| compound | space group | system | theory | remark | result | observed |
|---|---|---|---|---|---|---|
| Th4N2Bi2SO | C222 | +0.5% biaxial strain in the (100) plane | hybrid DFT (HSE06) | - | computed smallest direct gap 0.640 eV; energy relative to the unstrained cell 0.557 meV/atom; mean in-plane stress, positive in tension 0.846 GPa | - |
| Cs2AgSiBr5Cl | I4mm | - | DFT (LDA) | - | formation energy -1.46 eV per atom | - |
| MoRu4Al3 | Cmmm | Cmmm order with 33% unlike pairs | DFT (PBEsol) | doubtful: it relaxed to a cell whose proportions differ from the given one's by over 8% | density of states within about 0.4 eV of the Fermi level 0.466 states/eV per atom; energy relative to the I4/mmm order 7.849 meV/atom | - |
| TiHfCr | Imma | - | DFT (r2SCAN) | - | volume 16.6 Å³ per atom | - |
| Zr3TiO8 | I-42m | +1.6% biaxial strain in the (001) plane, other dimensions held | DFT (r2SCAN) | doubtful | hole mass (harmonic mean over directions) 1.802 m_e | - |
| Ti6RhPd | Pm-3 | on the lattice of V6RhPd | DFT (r2SCAN) | doubtful: the average over energy may be far from the value at the Fermi level itself, and can even change the other way | density of states within about 0.2 eV of the Fermi level 1.169 states/eV per atom | - |
| ZrTi2PdSi4 | Pm | - | AM05 | - | density of states within about 0.2 eV of the Fermi level 0.463 states/eV per atom | - |
| InPS2 | R-3m | - | hybrid DFT (HSE06) | doubtful: it includes the strain energy of another functional's geometry | formation energy 0.12 eV per atom | - |
| WPd3 | Pm-3n | on the lattice of WNi3 | EAM (force field) | - | bulk modulus 601 GPa | - |
| YInAl2N4 | C2/m | - | DFT (PBEsol) | - | mean electron effective mass 0.49 electron masses | - |
| Cd3Hg3SSe5 | P3m1 | - | DFT (PBEsol) | - | formation energy -0.37 eV per atom | - |
| WCr2PtC | P4/mmm | +0.5% biaxial strain in the (001) plane | DFT (r2SCAN) | - | density of states within about 0.4 eV of the Fermi level 0.684 states/eV per atom; largest spin moment on one atom 1.922 μB; energy relative to the unstrained cell 1.064 meV/atom; mean in-plane stress, positive in tension 2.527 GPa | - |
| TiCuAgF8 | P3m1 | - | DFT (r2SCAN) | - | volume 12.9 Å³ per atom | - |
| NbPt3 | Pm-3m | -1.5% uniaxial strain along [001] | AM05 | - | density of states within about 0.2 eV of the Fermi level 1.378 states/eV per atom; mean Fermi velocity 2.477 10⁵ m/s | - |
| L12 PtCu3 | - | -3% uniaxial strain along [110] | r2SCAN-L | doubtful | mean Fermi velocity 5.570 10⁵ m/s | - |
| BeAu2F4 | I-42m | - | PBEsol+D3(BJ) | doubtful: it includes the strain energy of another functional's geometry | formation energy -1.34 eV per atom | - |
| MgScRhPt | F-43m | - | DFT (LDA) | - | computed band gap 0.00 eV | - |
| BaTiS3 | P4mm | - | hybrid DFT (HSE06) | - | computed smallest direct gap 1.274 eV | BaTiS3 (hexagonal room-temperature phase, P63cm): band gap 0.3 eV (300 K, scanning tunnelling spectroscopy) |
| MoN | P63/mmc | -1% biaxial strain in the (11-20) plane | r2SCAN+SOC | - | density of states within about 0.2 eV of the Fermi level 0.353 states/eV per atom | - |
| In2Se | P63/mmc | - | DFT (LDA) | - | computed band gap 0.00 eV | - |
| AsF4 | P1 | - | r2SCAN+D3(BJ) | - | lattice constant a 4.703 Å; lattice constant b 4.733 Å; lattice constant c 6.744 Å; density 3.681 g/cm³; mean distance to the nearest neighbour 1.740 Å | - |
| Ag7Au2 | I4/mmm | - | EAM (force field) | - | bulk modulus 110 GPa | - |
| ZrNb3Se8 | R-3m | - | r2SCAN+rVV10 | - | lattice constant a 7.119 Å; lattice constant c 19.27 Å; density 5.898 g/cm³; mean distance to the nearest neighbour 2.616 Å; shortest distance from Se to its first shell of neighbours 2.611 Å; longest distance from Se to its first shell of neighbours 2.663 Å | - |
| GaP | R-3m | - | GW (G0W0 from PBE) | - | computed smallest direct gap 1.868 eV | GaP (F-43m): smallest direct gap 2.74 eV |